{"formula": "gallium monosulfide (GaS)", "case": "sheet", "xc": "HSE06@PBE", "computed VBM–CBM gap [eV]": 3.24}
{"formula": "Y2TaNbO8 (yttrium tantalum niobium oxide)", "sg": "Immm", "xc": "PBE", "computed VBM–CBM gap [eV]": 2.39}
{"formula": "ReVS4 (rhenium vanadium sulfide)", "sg": "P-6m2", "xc": "SevenNet-0 (machine-learned potential)", "remark": "doubtful: it includes the strain energy of another functional's geometry", "formation energy from the elements [eV per atom]": -0.60}
{"formula": "GeSc2Se2Te2", "sg": "I-4m2", "case": "(001) plane strained biaxially by +0.75%", "xc": "PBEsol", "atomic volume [Å³/atom]": 25.9}
{"formula": "Sn6SiO8", "sg": "P63mc", "xc": "PET-OMat-S (machine-learned potential)", "atomic volume [Å³/atom]": 19.0, "experiment": "volume 18.77 Å³/atom (diffraction)"}
{"formula": "ordered Si0.5Ge0.375Sn0.125", "sg": "R3m", "xc": "PBE", "formation energy from the elements [eV per atom]": 0.08}
{"formula": "SrAl2B2O7", "sg": "R32", "xc": "r2SCAN", "unit-cell parameter a [angstrom]": 4.910, "unit-cell parameter c [angstrom]": 24.09, "theoretical density [g cm⁻³]": 2.726, "avg. NN distance r_NN [angstrom]": 1.548, "experiment": "a = 4.904, c = 23.935 Å (diffraction)"}
{"formula": "B3 zinc monoxide", "xc": "HSE06@PBE", "computed VBM–CBM gap [eV]": 2.44, "experiment": "band gap 3.27 eV (zinc blende)"}
{"formula": "InGaAsSb", "sg": "P3m1", "xc": "optB88-vdW", "atomic volume [Å³/atom]": 29.7}
{"formula": "KBiMnO4 (potassium bismuth manganese oxide)", "sg": "Pna21", "xc": "r2SCAN", "net magnetization [μB/atom]": 0.43}
{"formula": "Ca2HfVO6 (calcium hafnium vanadium oxide)", "sg": "P4/mmm", "xc": "PET-OMat-S (machine-learned potential)", "lowest optical phonon frequency at Γ (imaginary shown as negative) [cm^-1]": -155.5}
{"formula": "hexagonal boron nitride", "case": "+2% biaxial strain parallel to (0001), zero out-of-plane strain", "xc": "BLYP", "m_e* [m₀]": 0.52}
{"formula": "intermetallic AuIn3", "sg": "I4/mmm", "xc": "RPBE+D3", "remark": "doubtful: it includes the strain energy of another functional's geometry", "E − E(C2/m) [meV/atom]": 47.95}
{"formula": "intermetallic YFe5Al7", "sg": "Imm2", "xc": "PBE", "net magnetization [μB/atom]": 0.65, "experiment": "YFe5Al7 (I4/mmm): saturation moment per atom 0.446 μB (iron magnetization per formula unit)"}
{"formula": "intermetallic CdAl", "sg": "R-3m", "xc": "RPBE", "density of states within about 0.2 eV of the Fermi energy [states/eV per atom]": 0.352}
{"formula": "intermetallic CoAg", "sg": "P63/mmc", "xc": "EAM (force field)", "G_H [GPa]": 49.56, "Young's modulus E in the Hill approximation [GPa]": 133.9, "single-crystal elastic constant C11 [GPa]": 227.0, "single-crystal elastic constant C12 [GPa]": 129.3, "single-crystal elastic constant C13 [GPa]": 100.3, "single-crystal elastic constant C33 [GPa]": 231.7}
{"formula": "SnCuO2 (tin copper oxide)", "sg": "P4mm", "xc": "LDA", "remark": "doubtful: it includes the strain energy of another functional's geometry", "formation energy from the elements [eV per atom]": -1.05}
{"formula": "Lu2S2Se", "sg": "P-3m1", "xc": "PET-OMat-S+D3(BJ) (machine-learned potential)", "remark": "without LO-TO splitting", "highest phonon wavenumber at q = 0 (without LO–TO splitting) [cm^-1]": 296}
{"formula": "C-type yttrium sesquioxide", "xc": "HSE06@PBE", "computed minimum direct band gap [eV]": 5.823, "experiment": "band gap 5.6 eV (cubic)"}
{"formula": "YSc5N6 (yttrium scandium nitride)", "sg": "P-3m1", "case": "(0001) plane strained biaxially by +2.4%", "xc": "PET-OMAD-S (machine-learned potential)", "strain energy [meV/atom]": 18.38, "average in-plane stress (σ_xx + σ_yy)/2 (tensile > 0) [GPa]": 10.13}
{"formula": "PbSnAs2 (lead tin arsenide)", "sg": "R3m", "case": "(0001) plane strained biaxially by -1.6%", "xc": "SevenNet-l3i5+D3(BJ) (machine-learned potential)", "atomic volume [Å³/atom]": 32.6}
{"formula": "intermetallic Ag3In4", "sg": "I4/mmm", "xc": "PBEsol", "density of states within about 0.2 eV of the Fermi energy [states/eV per atom]": 0.331}
{"formula": "hexagonal Mg2Ni", "case": "[0001] axis strained by -3%, remaining dimensions unchanged", "xc": "PET-OMat-S (machine-learned potential)", "strain energy [meV/atom]": 6.303, "uniaxial normal stress (compression negative) [GPa]": -4.074}
{"formula": "SnO2", "sg": "P42/nmc", "xc": "PBE", "remark": "without LO-TO splitting", "highest phonon wavenumber at q = 0 (without LO–TO splitting) [cm^-1]": 663, "experiment": "SnO2 (rutile, P42/mnm): highest zone-centre phonon 779.5 cm⁻¹ (powder, 80 K, Raman spectroscopy)"}
{"formula": "ZrSnO4 (zirconium tin oxide)", "sg": "P-4m2", "xc": "SevenNet-l3i5 (machine-learned potential)", "formation energy from the elements [eV per atom]": -2.39}
{"formula": "FeCo2CSn", "sg": "P4/mmm", "case": "(001) plane strained biaxially by +0.75%", "xc": "PBE", "spin polarisation in the vicinity of the Fermi level [%]": -6.84, "highest spin magnetic moment among all atomic sites [μB]": 1.388, "strain energy [meV/atom]": 1.714, "average in-plane stress (σ_xx + σ_yy)/2 (tensile > 0) [GPa]": 2.999}
{"formula": "GaAlNP", "sg": "P3m1", "xc": "PBE", "bulk modulus K [GPa]": 97}
{"formula": "LaCuS2 (lanthanum copper sulfide)", "sg": "P21/c", "case": "[010] axis strained by +2%, remaining dimensions unchanged", "xc": "PBE", "m_e* [m₀]": 0.49}
{"formula": "intermetallic IrCo2", "sg": "P-3m1", "case": "-2.4% strain applied along the [0001] axis", "xc": "PBE", "remark": "not the ground state", "density of states within about 0.2 eV of the Fermi energy [states/eV per atom]": 1.299, "average electron speed at the Fermi level [10⁵ m/s]": 3.301, "spin polarisation in the vicinity of the Fermi level [%]": -16.11, "highest spin magnetic moment among all atomic sites [μB]": 1.614}
{"formula": "Fe3C2Ge", "sg": "P63/mmc", "xc": "PBE", "remark": "doubtful: it includes the strain energy of another functional's geometry", "formation energy from the elements [eV per atom]": 0.22}
{"formula": "Mg4ZrSiO8", "sg": "C2/m", "xc": "PBE", "formation energy from the elements [eV per atom]": -2.79}
{"formula": "Li2AgCl3 (lithium silver chloride)", "sg": "Immm", "case": "(100) plane strained biaxially by +1.6%", "xc": "PW91", "computed minimum direct band gap [eV]": 3.523}